Simulation summary

wurtzite copper monochloride
functional: PBE
atomic volume: 20.1 Å3/atom
measured: volume 21.25 Å³/atom (diffraction)